Computed values

Ag2ZnSnS3Se [P1] by WC => calculated smallest direct gap 0.302 eV
W2IrCu [Fmmm] by r2SCAN => calculated band-gap energy 0.0 eV
ordered Mg0.2Cd0.8Te [I-4m2], -3% biaxial strain in the (001) plane, other dimensions held by HSE06 => calculated smallest direct gap 1.975 eV, strain energy 17.77 meV atom⁻¹, mean in-plane stress σ∥ (positive = tensile) -2.891 GPa
W2Se5O [I4/mmm] by PET-OMAD-S (machine-learned potential) (remark: doubtful: the cell and its end members may not have kept one structure) => mixing enthalpy with respect to Pm-3m WO3 and Pm-3m WSe3 14.85 meV atom⁻¹
SiC [Imm2], +1.5% biaxial strain in the (010) plane by GFN1-xTB (tight binding) => average volume per atom 12 Å3/atom [measured: unstrained SiC (24-layer polytype, R3m): volume = 10.37 Å³/atom (diffraction)]
Sr4Zn [I4/mmm] by PET-OMAD-S (machine-learned potential) => heat of formation -0.1 eV atom⁻¹
ScAuO3 [Cmmm] by PBEsol => heat of formation -1.8 eV atom⁻¹
GeSi2 [P-3m1], at 1.5 GPa by r2SCAN => dilatation ΔV/V -1.615 %
NiCu3Al2 [Cmmm] by r2SCAN+rVV10 => heat of formation -0.3 eV atom⁻¹
PtAu2 [C2/m], +2.4% uniaxial strain along [100], other dimensions held by r2SCAN (remark: without LO-TO splitting) => highest phonon wavenumber at q = 0 (without LO–TO splitting) 146 cm^-1
L12-ordered Fe3Pt, +1.2% biaxial strain in the (110) plane by PBEsol => magnetic moment per atom 2.1 μB per atom [measured: unstrained Fe3Pt (Cu3Au (L1_2) type, ordered, Pm-3m): saturation moment per atom = 2.2 μB (extrapolated to 0 K, magnetization)]
KCdSb [P63/mmc] by HSE06 => average volume per atom 35 Å3/atom
HfSn2S4Se2 [P-3m1] by BEEF-vdW => calculated smallest direct gap 1.299 eV
Sr2CuGa [R3m] by HISS (remark: doubtful) => average electron speed at the Fermi level 3.903 10⁵ m/s
HgGePAs [I212121] by PET-OMAD-S (machine-learned potential) => polycrystalline shear modulus in the Voigt-Reuss-Hill approximation 28.78 GPa, VRH Young's modulus 75.45 GPa, Poisson's ratio (Voigt–Reuss–Hill average) 0.311, isotropic aggregate VP 3.957 km/s, polycrystalline shear wave velocity 2.073 km/s, Debye characteristic temperature from elastic data 241.0 K
LaAgZn2 [F-43m] by MS-B86bl => heat of formation -0.2 eV atom⁻¹